Sb4S3Se3 (Pmc21), sheet, 2 layers
functional: r2SCAN+D3(BJ)
calculated minimum direct band gap: 1.269 eV
experiment: Sb4S3Se3 (alloy, Pnma): band gap 1.33 eV (nanostructure, optical absorption)